Task: estimate the r2SCAN result for TiOF₂ (P1).
Answer: E_f -3.5 eV atom⁻¹

Q: What does r2SCAN give for Li₉NS₃ (Pm-3m)?
A: The theoretical density is 1.74 g/cm^3, the energy above the lowest-energy combination of other phases is 6 meV per atom and the E_coh is 3.32 eV atom⁻¹.

Q: What does r2SCAN give for ThYSbTe (P4/mmm)?
A: The 300 K resistivity of 8-nm-wide square nanowires calculated with the r²SCAN functional is 40.9 μΩ cm.

Q: What does r2SCAN give for KAl(SO4)2 (R-3)?
A: The E_f is -2.1 eV atom⁻¹.

Task: estimate the r2SCAN result for NbHfP (Pnma).
Answer: flat-surface solar absorptance 44 %, plasmonic quality factor −ε1/ε2 at 633 nm 0.00, reflectivity R(λ = 633 nm) 54 %, T_vis (daylight, 10 nm thick film) 19 % and polarization contrast in reflectance at 633 nm 5 points

Task: estimate the PBEsol result for NbScO₄ (I4₁md).
Answer: calculated energy band gap 2.7 eV
In the lab, NbScO4 (monoclinic wolframite-type, P2/c) shows a band gap of 4.8 eV (powder, UV-vis diffuse reflectance).

Task: estimate the r2SCAN result for NiH (P63mc).
Answer: theoretical density 7.25 g/cm^3, energy above the lowest-energy combination of other phases 26 meV per atom, E_coh 3.48 eV atom⁻¹ and total density of states (TDOS) at EF 0.36 per eV per atom

Q: What does r2SCAN give for half-Heusler ScPtSb (F-43m)?
A: The average volume per atom is 21 Å^3/atom.

Q: What does r2SCAN+rVV10 give for NbTaN₂I₂ (Pmm2)?
A: The theoretical density is 7.02 g/cm^3, the energy above the lowest-energy combination of other phases is 86 meV per atom, the E_coh is 5.55 eV atom⁻¹ and the total density of states (TDOS) at EF is 0.25 per eV per atom.

Q: What does r2SCANh give for KSeO₂F (Pc)?
A: The calculated energy band gap is 4.0 eV.

Q: What does HSE06 give for PbPtF6 (R-3m)?
A: The calculated energy band gap is 3.8 eV.

Q: What does r2SCAN give for Ca3Cu2N3 (I4/mmm) (remark: the magnetic order is undecided)?
A: The net magnetization is 0.1 Bohr magnetons per atom.

Q: What does r2SCAN+rVV10 give for HgMgCl₃ (Immm)?
A: The net magnetization is 0.0 Bohr magnetons per atom.

Task: estimate the r2SCAN+rVV10, from the optical spectrum result for Li2Sb (Cmcm).
Answer: free-carrier plasma frequency ωp 5.03 eV

Q: What does HSE06 give for K₄H₄O (R3m)?
A: The calculated direct gap Eg^dir is 4.37 eV.

Task: estimate the HSE06 result for Sn₂Cs₂BrCl₅ (Pmc2₁).
Answer: calculated energy band gap 2.9 eV

Q: What does r2SCAN+rVV10 give for Ba3Al2Te6 (C2/c)?
A: The net magnetization is 0.0 Bohr magnetons per atom.

Task: estimate the r2SCAN result for ULiSiO₅ (Cc).
Answer: maximum on-site magnetic moment 0.89 μ_B, μ_0M_s 0.00 T and FM stabilisation energy against the most favourable competing order -4 meV per magnetic atom

Task: estimate the r2SCAN+U result for GeWO₄ (C2/m).
Answer: E_f -2.0 eV atom⁻¹

Task: estimate the PET-OMat, Reuss's bound at 300 K, on a structure that the potential relaxed and DFT didn't result for Co₂NiTeO₆ (R-3).
Answer: Reuss-averaged bulk modulus BR at 300 K (ML potential) 104.4 GPa

Task: estimate the a calculation of masses (PBEsol's bands fitted to HSE06's, with spin-orbit coupling) result for orthorhombic TlI.
Answer: HSE06 Fermi surface complexity factor for electrons 2.2, m*_DOS,e (HSE06) 0.66 m_e, effective mass m* of electrons along the axis of smallest mass from the HSE06 hybrid functional 0.27 m_e, maximum eigenvalue of the electron effective mass tensor at the HSE06 level 0.66 m_e, minimum same-k energy spacing from the lowest conduction band to the next near the conduction band minimum in HSE06 0.57 eV and assured HSE06 conduction-band complexity factor 2.2

Task: estimate the r2SCAN result for AlLi₃P₂ (Ibam).
Answer: E_f -0.9 eV atom⁻¹

Q: What does r2SCAN+rVV10 give for RuSb₂Te (P2₁/c)?
A: The net magnetization is 0.0 Bohr magnetons per atom.

Q: What does rev-vdW-DF2 give for Cu₂KSe₂ (I4/mmm)?
A: The average volume per atom is 21 Å^3/atom.
Experimentally, Cu2KSe2 (Fmmm) has a volume of 21.91 Å³/atom (diffraction).

Q: What does r2SCAN+rVV10 give for LaCuGeTe2Se (Cmcm)?
A: The theoretical density is 6.68 g/cm^3, the energy above the lowest-energy combination of other phases is 112 meV per atom and the E_coh is 4.22 eV atom⁻¹.

Task: estimate the PBEsol, at 300 K with vibrations result for PrOs2B2 (Fddd).
Answer: mean atomic volume at T = 300 K from the PBEsol functional with lattice vibrations 15.05 Å^3/atom

Task: estimate the HSE06+D3 result for MoSeS (P-6m2).
Answer: calculated direct gap Eg^dir 1.36 eV, theoretical density 6.48 g/cm^3 and energy above the lowest-energy combination of other phases 12 meV per atom

Task: estimate the r2SCAN, for the best-conducting or the mean polarisation result for Pt3Sb (I4/mmm).
Answer: lowest plasmon energy (best-conducting or mean polarization) 14.16 eV

Task: estimate the r2SCAN result for NaAuS2 (Amm2).
Answer: average volume per atom 23 Å^3/atom

Q: What does r2SCAN give for OsTa (Cmmm)?
A: The average volume per atom is 16 Å^3/atom.

Task: estimate the r2SCAN+rVV10 result for BaPb2I6 (P-62m) (remark: without LO-TO splitting).
Answer: highest phonon wavenumber at q = 0 (without LO–TO splitting) 121 1/cm

Task: estimate the r2SCAN result for MgAu2O4 (C2/c).
Answer: theoretical density 9.59 g/cm^3, energy above the lowest-energy combination of other phases -20 meV per atom and E_coh 3.82 eV atom⁻¹